{"formula": "CsSbO3", "sg": "Pm-3m", "case": "Sn substituting for Sb, 25% Sn", "xc": "r²SCAN", "unit cell dimension a [Å]": 4.153, "doped-site bond distance d_avg, averaged over the 6 nearest neighbours [Å]": 2.145, "ΔV/V (per-atom volumes) [%]": 1.435}
{"formula": "Ga6SeS5", "case": "Zn substituting for Ga (site 3 of 6) in a sheet, 1 in 18", "xc": "LDA", "unit cell dimension a [Å]": 3.606, "b-axis lattice constant [Å]": 18.73, "thickness between the outermost atoms [Å]": 4.832, "doped-site bond distance d_avg, averaged over the 4 nearest neighbours [Å]": 2.318, "change in the in-plane area per atom [%]": 0.910}
{"formula": "Ba3ZrHf2O9", "sg": "P4/mmm", "xc": "GGA-PBEsol", "unit cell dimension a [Å]": 4.165, "lattice parameter c [Å]": 12.50}
{"formula": "rammelsbergite (NiAs2)", "sg": "No. 58", "xc": "GGA-PBEsol", "unit cell dimension a [Å]": 4.729, "b-axis lattice constant [Å]": 5.754, "lattice parameter c [Å]": 3.526, "mass per unit volume [g/cm³]": 7.219, "average nearest-neighbor distance ⟨d_NN⟩ [Å]": 2.329, "minimum distance between any two atoms [Å]": 2.329, "observed": "a = 4.758, b = 5.795, c = 3.545 Å (diffraction, on the paper's own axes), density 7.1 g/cm³ (rammelsbergite)"}
{"formula": "PbF2", "sg": "Fm-3m", "xc": "GGA-PBE", "unit cell dimension a [Å]": 5.993, "observed": "a = 5.939 Å (powder XRD)"}
{"formula": "trigonal CdGa2", "sg": "No. 164", "case": "silicon atom occupying a gallium lattice site (Si(Ga)), site fraction 1/18", "xc": "GGA-PBE", "unit cell dimension a [Å]": 3.098, "lattice parameter c [Å]": 7.284, "doped-site bond distance d_avg, averaged over the 12 nearest neighbours [Å]": 3.026, "ΔV/V (per-atom volumes) [%]": -0.757}
{"formula": "CeTiS2", "sg": "R-3m", "xc": "GGA-PBEsol", "unit cell dimension a [Å]": 3.734, "lattice parameter c [Å]": 17.87, "mass per unit volume [g/cm³]": 5.821, "average nearest-neighbor distance ⟨d_NN⟩ [Å]": 2.565, "minimum distance between any two atoms [Å]": 2.503}
{"formula": "SrCeO3", "sg": "P3m1", "xc": "GGA-PBE", "unit cell dimension a [Å]": 3.862, "lattice parameter c [Å]": 6.083, "mass per unit volume [g/cm³]": 5.828, "average nearest-neighbor distance ⟨d_NN⟩ [Å]": 2.309, "observed": "SrCeO3 (perovskite, Pnma): density 5.854 g/cm³ (from unit-cell volume)"}
{"formula": "cubic Mg2OsH6", "sg": "No. 225", "case": "strontium atom occupying a magnesium lattice site (Sr(Mg)), site fraction 1/8", "xc": "GGA-PBEsol", "unit cell dimension a [Å]": 6.746, "doped-site bond distance d_avg, averaged over the 12 nearest neighbours [Å]": 2.499, "ΔV/V (per-atom volumes) [%]": 6.155}
{"formula": "trigonal PtSeTe", "sg": "No. 164", "case": "rhodium atom occupying a platinum lattice site (Rh(Pt)) (next to 6 Te), site fraction 1/8", "xc": "GGA-PBE", "unit cell dimension a [Å]": 3.939, "lattice parameter c [Å]": 10.47, "doped-site bond distance d_avg, averaged over the 6 nearest neighbours [Å]": 2.646, "ΔV/V (per-atom volumes) [%]": -0.503}
{"formula": "hexagonal close-packed aluminum", "case": "substitutional bismuth, substitution level 1/48", "xc": "r²SCAN", "unit cell dimension a [Å]": 2.849, "lattice parameter c [Å]": 4.662, "doped-site bond distance d_avg, averaged over the 12 nearest neighbours [Å]": 2.978, "ΔV/V (per-atom volumes) [%]": 2.796}
{"formula": "hexagonal RhCo", "sg": "No. 194", "xc": "GGA-PBEsol", "unit cell dimension a [Å]": 2.615, "lattice parameter c [Å]": 8.265, "mass per unit volume [g/cm³]": 10.98, "average nearest-neighbor distance ⟨d_NN⟩ [Å]": 2.559, "minimum distance between any two atoms [Å]": 2.559}
{"formula": "cubic ordered In0.75Ga0.25N", "sg": "No. 215", "case": "zinc atom occupying an indium lattice site (Zn(In)), site fraction 1/12", "xc": "GGA-PBEsol", "unit cell dimension a [Å]": 4.830, "doped-site bond distance d_avg, averaged over the 4 nearest neighbours [Å]": 2.042, "ΔV/V (per-atom volumes) [%]": -1.646}
{"formula": "trigonal Pt2Al3", "sg": "No. 164", "xc": "GGA-PBE", "unit cell dimension a [Å]": 4.236, "lattice parameter c [Å]": 5.236, "mass per unit volume [g/cm³]": 9.612, "average nearest-neighbor distance ⟨d_NN⟩ [Å]": 2.531, "minimum distance between any two atoms [Å]": 2.514, "observed": "a = 4.209 Å (hexagonal); Pt2Al3 (phase not stated): density 9.862 g/cm³ (phase stable below 1794 K, X-ray)"}
{"formula": "tetragonal ordered Hf0.8Zr0.2N", "sg": "No. 139", "xc": "GGA-PBEsol", "unit cell dimension a [Å]": 3.182, "lattice parameter c [Å]": 22.56}
{"formula": "chalcopyrite CuGaS2", "case": "mercury atom occupying a gallium lattice site (Hg(Ga)), doped with 10% mercury", "xc": "GGA-PBEsol", "unit cell dimension a [Å]": 5.302, "lattice parameter c [Å]": 10.53, "doped-site bond distance d_avg, averaged over the 4 nearest neighbours [Å]": 2.497, "ΔV/V (per-atom volumes) [%]": 1.303}
{"formula": "hexagonal InGaO3", "sg": "P63/mmc", "case": "Sn substituting for In, 1 in 6", "xc": "LDA", "unit cell dimension a [Å]": 3.302, "lattice parameter c [Å]": 12.07, "doped-site bond distance d_avg, averaged over the 6 nearest neighbours [Å]": 2.106, "ΔV/V (per-atom volumes) [%]": 1.161}
{"formula": "monoclinic ZrSi2", "sg": "No. 11", "xc": "GGA-PBEsol", "unit cell dimension a [Å]": 3.675, "b-axis lattice constant [Å]": 3.662, "lattice parameter c [Å]": 7.511, "mass per unit volume [g/cm³]": 4.995, "average nearest-neighbor distance ⟨d_NN⟩ [Å]": 2.566, "mean Si–neighbor distance (6 nearest neighbors) [Å]": 2.632, "observed": "ZrSi2 (phase not stated): density 4.88 g/cm³ (orthorhombic)"}
{"formula": "C16 Zr2Ni", "sg": "No. 140", "case": "platinum atom occupying a nickel lattice site (Pt(Ni)), doped with 12.5% platinum", "xc": "GGA-PBE", "unit cell dimension a [Å]": 6.539, "lattice parameter c [Å]": 5.264, "doped-site bond distance d_avg, averaged over the 10 nearest neighbours [Å]": 2.797, "ΔV/V (per-atom volumes) [%]": 1.453}
{"formula": "Sn2SeTe", "sg": "R-3m", "xc": "GGA-PBEsol", "unit cell dimension a [Å]": 4.331, "lattice parameter c [Å]": 21.13}
{"formula": "tetragonal ordered Zr0.5Ti1.5NbN3", "sg": "No. 123", "case": "carbon atom occupying a nitrogen lattice site (C(N)) (next to 6 Ti), doped with 8.33% carbon", "xc": "r²SCAN", "unit cell dimension a [Å]": 3.098, "lattice parameter c [Å]": 13.09, "doped-site bond distance d_avg, averaged over the 6 nearest neighbours [Å]": 2.159, "ΔV/V (per-atom volumes) [%]": 0.417}
{"formula": "trigonal HfSSe", "sg": "No. 156", "xc": "r2SCAN+D3(BJ)", "unit cell dimension a [Å]": 3.681, "lattice parameter c [Å]": 6.036}
{"formula": "trigonal Ta6CN2", "sg": "No. 149", "xc": "GGA-PBEsol", "unit cell dimension a [Å]": 5.299, "lattice parameter c [Å]": 4.904}
{"formula": "Pb3ZrTi2O9", "sg": "Pmm2", "case": "F substituting for O (site 2 of 6), 1 in 18", "xc": "GGA-PBEsol", "unit cell dimension a [Å]": 3.978, "b-axis lattice constant [Å]": 12.39, "lattice parameter c [Å]": 3.979, "doped-site bond distance d_avg, averaged over the 2 nearest neighbours [Å]": 2.264, "ΔV/V (per-atom volumes) [%]": -1.840}
{"formula": "Ba3BAsO3", "sg": "P63/mmc", "case": "F substituting for O, 5.56% F", "xc": "GGA-PBE", "unit cell dimension a [Å]": 5.566, "lattice parameter c [Å]": 13.97, "mean distance between the dopant and the closest atom [Å]": 1.500, "ΔV/V (per-atom volumes) [%]": 0.132}
{"formula": "trigonal TiSn3Se8", "sg": "No. 164", "case": "indium atom occupying a tin lattice site (In(Sn)) (site 2 of 2), site fraction 1/9", "xc": "PBE+D3(BJ)", "unit cell dimension a [Å]": 3.767, "lattice parameter c [Å]": 23.38, "doped-site bond distance d_avg, averaged over the 6 nearest neighbours [Å]": 2.734, "ΔV/V (per-atom volumes) [%]": -1.230}
{"formula": "tetragonal Pb2ZnO3", "sg": "No. 99", "case": "indium atom occupying a lead lattice site (In(Pb)) (site 3 of 4), doped with 25% indium", "xc": "rev-vdW-DF2", "unit cell dimension a [Å]": 4.000, "lattice parameter c [Å]": 13.31, "doped-site bond distance d_avg, averaged over the 4 nearest neighbours [Å]": 2.237, "ΔV/V (per-atom volumes) [%]": -1.099}
{"formula": "β-Si3N4", "case": "sulfur atom occupying a nitrogen lattice site (S(N)) (site 1 of 2), site fraction 1/24", "xc": "GGA-PBE", "unit cell dimension a [Å]": 7.736, "lattice parameter c [Å]": 2.962, "doped-site bond distance d_avg, averaged over the 3 nearest neighbours [Å]": 2.145, "ΔV/V (per-atom volumes) [%]": 3.143}
{"formula": "Pb2ZrTiO6", "sg": "P4mm", "xc": "GGA-PBEsol", "unit cell dimension a [Å]": 3.989, "lattice parameter c [Å]": 8.432, "mass per unit volume [g/cm³]": 8.037, "average nearest-neighbor distance ⟨d_NN⟩ [Å]": 2.062, "mean nearest-neighbour distance of Ti [Å]": 1.770}
{"formula": "TiSSe", "case": "sheet", "xc": "GGA-PBEsol", "unit cell dimension a [Å]": 3.410, "average nearest-neighbor distance ⟨d_NN⟩ [Å]": 2.443, "thickness between the outermost atoms [Å]": 2.976, "mean Ti–neighbor distance (6 nearest neighbors) [Å]": 2.470}
{"formula": "Fe4Co3Pd", "sg": "Im-3m", "xc": "GGA-PBEsol", "unit cell dimension a [Å]": 5.715}
{"formula": "trigonal HfSnS4", "sg": "No. 164", "case": "niobium atom occupying a hafnium lattice site (Nb(Hf)), site fraction 1/4", "xc": "r2SCAN+D3(BJ)", "unit cell dimension a [Å]": 3.614, "lattice parameter c [Å]": 11.78, "doped-site bond distance d_avg, averaged over the 6 nearest neighbours [Å]": 2.504, "ΔV/V (per-atom volumes) [%]": -1.624}